Formula	Symmetry	Functional	Volume [Å^3/atom]	measured
NbRu2Mn	Fm-3m	PW91	15	-
CaAl2Ge2	P-3m1	revTPSS	21	volume = 21.68 Å³/atom (293 K, diffraction)